Simulation summary

alpha-tin / WC / V/N 34.7 Å³/atom [experiment: volume 34.19 Å³/atom (diffraction)]
HfZr2S6 (Immm) / PET-MAD-S 1.6 (machine-learned potential) (remark: doubtful: it relaxed to a cell whose proportions differ from the given one's by over 8%) / V/N 20.1 Å³/atom
PdPtSi2 (P21/m), -0.5% uniaxial strain along [010] / GGA-PBEsol / V/N 14.7 Å³/atom
MgSn2O3, sheet / PBE+D3(BJ) / EA 2.54 eV
hcp rhenium, +1.5% biaxial strain in the (0001) plane / EAM (force field) / frequency of the lowest Γ-point optical mode (negative values denote imaginary frequencies) 131.4 cm⁻¹
InGa$_5$N$_6$ (#157), +2% biaxial strain in the (10-10) plane / GGA-PBEsol / conduction-band effective mass 0.12 m_e
ZnInAlS$_4$ (#82) / PET-MAD-S 1.6+D3(BJ) (machine-learned potential) / V/N 21.9 Å³/atom
Al$_3$B$_5$C (#38) / optB86b-vdW / mean density of states in a window of roughly ±0.2 eV centred on E$_F$ 0.172 states/eV per atom
Ta$_2$CP (#194) / LDA / V/N 13.0 Å³/atom
Ni$_4$Pt$_2$Si$_3$ (#38) / revPBE / mean density of states in a window of roughly ±0.2 eV centred on E$_F$ 0.244 states/eV per atom
KAu$_3$S$_2$ (#12), -2.25% biaxial strain in the (001) plane, other dimensions held / GGA-PBE (remark: doubtful) / hole effective mass m$_h$* harmonically averaged over directions 0.346 m_e
Ni$_6$GaSi (#123), -1% uniaxial strain along [110] / r²SCAN / mean density of states in a window of roughly ±0.2 eV centred on E$_F$ 0.890 states/eV per atom
FePt2Ni (Pmmm), +1.2% uniaxial strain along [001] / GGA-PBEsol / magnetic moment 1.03 Bohr magnetons per atom
GeC$_5$ (#156), +1.2% biaxial strain in the (0001) plane / PET-OMat-S (machine-learned potential) / E(ε) − E(0) 4.084 meV atom⁻¹ / ⟨σ$_∥$⟩ (tension positive) 7.227 GPa
BeFeNi2 (P4/mmm), +1.5% biaxial strain in the (001) plane / optB88-vdW / magnetic moment 0.81 Bohr magnetons per atom
TlInNP (#160), at 1.5 GPa / PET-MAD-S 1.6 (machine-learned potential) / V/N 20.8 Å³/atom